At the PBE level, Sn₂PbBaO₆ [Amm2, no. 38] (biaxially strained by -0.8% in the (001) plane) shows an energy relative to the unstrained cell of 1.711 meV/atom and a mean in-plane stress, positive in tension of -2.240 GPa.
At the PBEsol level, Zn₂SSe [P3m1, no. 156] shows an electron effective mass of 0.13 electron masses.
At the PBEsol+SOC level, pyrite-type PdSe₂ shows a density of states within about 0.4 eV of the Fermi level of 0.559 states/eV per atom.
According to rev-vdW-DF2, GaInSe₂ [P3m1, no. 156] has a volume of 27.3 Å³ per atom.
According to RPBE, Ta2O5 [Cmmm] (started as P2/m) has an energy relative to the Cmmm structure of 0.00 meV/atom.
At the PBEsol level, a 2D form of TiHfSe₂Te₂ (+0.5% uniaxial strain along the shortest lattice vector) (remark: doubtful) shows a work function of 4.92 eV.
When unstrained VTaO5 (Pnma) is measured, the volume is 16.19 Å³/atom (diffraction). According to PET-OMAD-S (machine-learned potential), VTaO₅ [Cm, no. 8] (+1.5% axial strain in the [100] direction) has a volume of 12.9 Å³ per atom.
According to r2SCAN, MgSiAs₂O₈ [Amm2, no. 38] (+2% axial strain in the [010] direction) has a lattice constant a of 5.783 Å, a lattice constant b of 6.523 Å, a lattice constant c of 7.185 Å, a density of 4.047 g/cm³, a mean distance to the nearest neighbour of 1.717 Å and a shortest distance from Si to its first shell of neighbours of 1.784 Å.
According to r2SCAN+rVV10, Mo₈N₅ [P4̄m2, no. 115] has a calculated band gap of 0.00 eV.
According to SevenNet-l3i5 (machine-learned potential), NbTi₂CAs₂ [P3m1, no. 156] has a lowest optical phonon at the zone centre (negative if imaginary) of 78.76 cm⁻¹.
At the PBE level, WTaGe2Si2 [P4mm] shows a density of states within about 0.2 eV of the Fermi level of 0.251 states/eV per atom, a Drude plasma energy (mean over directions) of 3.824 eV, a Drude plasma energy (in the basal plane) of 4.396 eV, a Drude plasma energy (along c) of 2.285 eV, a resistivity times mean free path, ρλ (mean over directions) of 21.83 10⁻¹⁶ Ω m² and a resistivity times mean free path, ρλ (in the basal plane) of 16.63 10⁻¹⁶ Ω m².
At the EAM (force field) level, Cu₂AgPt [R3̄m, no. 166] (-1.6% axial strain in the [0001] direction) shows an energy relative to the unstrained cell of 1.925 meV/atom and a uniaxial stress, positive in tension of -2.784 GPa.
According to HSE06, MnGeO₄ [Cmmm, no. 65] (remark: not the ground state) has a magnetic moment of 0.50 μB per atom.
According to optB88-vdW, RhCa₂O₄ [Cmce, no. 64] has a density of states within about 0.4 eV of the Fermi level of 0.539 states/eV per atom, a spin polarisation near the Fermi level of -20.87 % and a largest spin moment on one atom of 0.474 μB.
According to r2SCAN, HfZr3O8 [Amm2] (+0.5% biaxial strain in the (010) plane) has a calculated smallest direct gap of 4.758 eV.
According to PBEsol, InAlSb2 [P-4m2] (+1.6% uniaxial strain along [001]) has an electron effective mass of 0.04 electron masses.
According to PBE, hexagonal perovskite NiRbCl₃ (-2.25% (0001) biaxial strain, out-of-plane dimension fixed) has a mean distance to the nearest neighbour of 2.621 Å, a shortest distance from Ni to its first shell of neighbours of 2.407 Å and a longest distance from Ni to its first shell of neighbours of 2.407 Å.
At the r2SCAN level, RhMnCa₃O₆ [C2/c, no. 15] shows a magnetic moment of 0.00 μB per atom.
At the AM05 level, hcp Ag [P6₃/mmc, no. 194] (+1.5% (0001) biaxial strain, out-of-plane dimension fixed) shows a density of states within about 0.2 eV of the Fermi level of 0.298 states/eV per atom and a mean Fermi velocity of 13.05 10⁵ m/s.
When HgS (P3221) is measured, the band gap is 2.0 eV. According to HSE06, wurtzite HgS [P6₃mc, no. 186] (hexagonal wurtzite as starting point) has a calculated smallest direct gap of 0.450 eV.
At the WC level, HfCrN2 [P-6m2] shows a mean Fermi velocity of 1.630 10⁵ m/s.
According to Stillinger-Weber (force field), CdZnSeTe [R3m] has a volume of 28.1 Å³ per atom.
According to GFN1-xTB (tight binding), CSi₅N₈ [I4̄, no. 82] (under uniaxial strain of -1.5% in the [001] direction, other dimensions fixed) has a hole mass (harmonic mean over directions) of 2.327 m_e, an energy relative to the unstrained cell of 2.402 meV/atom and a uniaxial stress, positive in tension of -5.505 GPa.
At the PBE level, GaVS4 [Cmmm] (at 12 GPa) shows a calculated band gap of 0.00 eV.
At the LDA level, Fe2Pt2PdNi [Cm] shows a lattice constant a of 8.161 Å, a lattice constant b of 3.762 Å, a lattice constant c of 5.219 Å, a density of 14.42 g/cm³, a mean distance to the nearest neighbour of 2.589 Å and a β of the conventional cell of 106.5 °.
At the PBE+rVV10L level, FeIrMn₆N₂ [Fm3̄m, no. 225] shows a magnetic moment of 0.51 μB per atom.
At the PBE+D3(BJ) level, Sn₄S₇Se [Pm, no. 6] (+3% axial strain in the [100] direction) shows a lattice constant a of 6.576 Å, a lattice constant b of 3.667 Å, a lattice constant c of 11.56 Å, a density of 4.634 g/cm³, a mean distance to the nearest neighbour of 2.594 Å and a shortest distance from Sn to its first shell of neighbours of 2.583 Å.
At the LDA level, NbTaAg₂O₆ [R3, no. 146] shows an electron effective mass of 0.46 electron masses.
According to r2SCAN+rVV10, GaIn₃P₄ [P4̄3m, no. 215] (remark: doubtful: it includes the strain energy of another functional's geometry) has a formation energy of -0.36 eV per atom.
At the PBEsol level, ZnMgO₂ [Cm, no. 8] (under 12 GPa pressure) shows an electron effective mass of 0.28 electron masses.
At the r2SCAN level, Sn₂PbSrO₆ [Pmm2, no. 25] shows a calculated smallest direct gap of 2.513 eV.
According to PBEsol, Al2PSb [R3m] (+1% biaxial strain in the (0001) plane) has a lattice constant a of 4.147 Å, a lattice constant c of 20.13 Å, a density of 3.433 g/cm³, a mean distance to the nearest neighbour of 2.458 Å, a shortest distance from P to its first shell of neighbours of 2.373 Å and a longest distance from P to its first shell of neighbours of 2.484 Å.